Simulation summary

According to PBEsol, aluminum niobate (I-4m2) has a crystal density of 4.460 g/cm³, a mean nearest-neighbor separation of 1.929 Å, a lattice constant a of 3.798 Å, a lattice parameter c of 9.490 Å and an average distance from the Al site to its 6 nearest neighbors of 1.930 Å.
At the Stillinger-Weber (force field) level, Cd3Hg3SSe5 (P3m1) shows a cell volume per atom of 27.4 Å3/atom.
At the Stillinger-Weber (force field) level, Cd3Zn5S5Se3 (Cm) (uniaxially strained by -0.8% along [010]) shows an E_strain of 0.417 meV per atom and a tension-positive uniaxial stress of -0.726 GPa.
At the SevenNet-0 (machine-learned potential) level, Ba3Cd3SiGe2 (R32) (remark: without LO-TO splitting) shows a top zone-centre optical mode of 229 cm^-1.
At the HSE06@PBE level, Cd2SeSO8 (Pm) ((001) biaxial strain, ε∥ = +2%, ε⊥ = 0) shows a computed minimum direct band gap of 4.093 eV.
According to PBE, Mg2ZrTiS6 (R3) (uniaxially strained by -3% along [11-20]) has a lowest optical phonon frequency at Γ (imaginary shown as negative) of 89.01 cm^-1.
According to LDA, HFeSe2 (Pnnm) ((100) biaxial strain, ε = +4.5%) has a D(E) averaged from about 0.2 eV below to about 0.2 eV above EF of 0.544 states/eV per atom, a spin polarisation of the electronic states near the Fermi level of 14.13 %, a maximum atom-resolved spin moment of 0.760 μB, an E_strain of 28.86 meV per atom and an average in-plane stress (tensile positive) of 7.425 GPa.
According to PBEsol, NbCu (R-3m) (remark: doubtful: it includes the strain energy of another functional's geometry) has a ΔEf of 0.26 eV per atom.
According to PBEsol, GePbC (P3m1) has a DOS at EF of 0.373 states/eV per atom.
According to PBE+U, Eu2SnP2 (Ibam) has a lattice constant a of 7.764 Å, a lattice parameter b of 11.82 Å and a lattice parameter c of 6.265 Å.
As measured, AgGaO2 (Pna21) has a volume of 13.59 Å³/atom (293 K, diffraction). At the vdW-DF-cx level, alpha-silver gallium oxide shows a cell volume per atom of 12.2 Å3/atom.
According to PBEsol, SrBiO2I (Cmcm) ((010) biaxial strain, ε = +1%) has a lowest optical phonon frequency at Γ (imaginary shown as negative) of 53.00 cm^-1, a mean high-frequency relative permittivity of 5.064 and a mean long-wavelength refractive index of 2.250.
At the PET-MAD-S 1.6 (machine-learned potential) level, Ba3Sn2 (P43212) (uniaxially strained by -1% along [001]) shows a cell volume per atom of 39.5 Å3/atom.
According to PBE, Au2AsPO8 (C2) ((001) biaxial strain, ε = +0.5%) has a cell volume per atom of 16.0 Å3/atom.
At the AM05 level, InSbSe2 (P3m1) shows a conduction-band effective mass of 1.38 m_e.
Experiment gives unstrained TaO2F (Pm-3m) an optical gap of 4.1 eV (powder, diffuse reflectance). According to mBJ, tantalum dioxyfluoride (P4/mmm) (uniaxially strained by -1.2% along [001]) has a computed minimum direct band gap of 4.080 eV.
According to PET-OMAD-S+D3(BJ) (machine-learned potential), InGaS2 (P-6m2) has a ΔEf of -0.64 eV per atom.
At the GFN1-xTB (tight binding) level, Ga4P2AsSb (Cm) shows a lowest optical phonon frequency at Γ (imaginary shown as negative) of 37.74 cm^-1.
At the PBE level, SnGe3HfSiN8 (Pm) shows a computed minimum direct band gap of 1.491 eV.
According to r²SCAN, a sheet of InGa5Te5Se (remark: doubtful) has an electron affinity of 3.90 eV.
At the PBEsol level, Al3As2Sb (P3m1) ((0001) biaxial strain, ε = +1%) shows a cell volume per atom of 25.3 Å3/atom.
According to CHGNet 0.3.0+D3(BJ) (machine-learned potential), 2H-tungsten diselenide (P63/mmc) (uniaxially strained by +1% along [11-20]) has an E_strain of 0.760 meV per atom and a tension-positive uniaxial stress of 1.265 GPa.
At the PBE level, LiAgGeO3 (Pmm2) (+1% uniaxial strain along [001]) shows an E_strain of -0.041 meV per atom and a tension-positive uniaxial stress of 0.185 GPa.
At the PBEsol+SOC level, hcp yttrium shows a D(E) averaged from about 0.2 eV below to about 0.2 eV above EF of 1.942 states/eV per atom and an average electron speed at the Fermi level of 2.768 10⁵ m/s.
At the rev-vdW-DF2 level, MoWTe4 (P-6m2) shows a crystal density of 8.609 g/cm³, a mean nearest-neighbor separation of 2.734 Å, a lattice constant a of 3.535 Å, a lattice parameter c of 14.09 Å and an average distance from the W site to its 6 nearest neighbors of 2.737 Å.
According to EAM (force field), CuZr (Cm) (remark: doubtful: it relaxed to a cell whose proportions differ from the given one's by over 8%) has a cell volume per atom of 18.2 Å3/atom.
Measurements on unstrained ZnS (F-43m) find a highest zone-centre phonon of 278 cm⁻¹ (at 16 K, by Raman scattering). According to PBEsol, 4H-ZnS (P63mc) (-1.6% biaxial strain in the (0001) plane) (remark: without LO-TO splitting) has a top zone-centre optical mode of 346 cm^-1.
At the PBE+D3(BJ) level, GaSbSeTe2 (R3m) shows a cell volume per atom of 27.1 Å3/atom.
In experiments on MoO2 (P42/mnm), the volume is 11.02 Å³/atom (diffraction). At the PBE level, rutile MoO2 (P42/mnm) shows a cell volume per atom of 11.2 Å3/atom.
At the PET-OMAD-S (machine-learned potential) level, Mg3Cd2O5 (I4/mmm) (+2.4% biaxial strain in the (100) plane, other dimensions held) shows an E_strain of 12.94 meV per atom and an average in-plane stress (tensile positive) of 7.344 GPa.
According to rev-vdW-DF2, MgSnO2 (Pm) has a ΔEf of -1.96 eV per atom.
At the r²SCAN level, MgZnO2 (R-3m) (remark: doubtful: it includes the strain energy of another functional's geometry) shows a total energy with respect to the P-3m1-ordered phase of -2.243 meV per atom.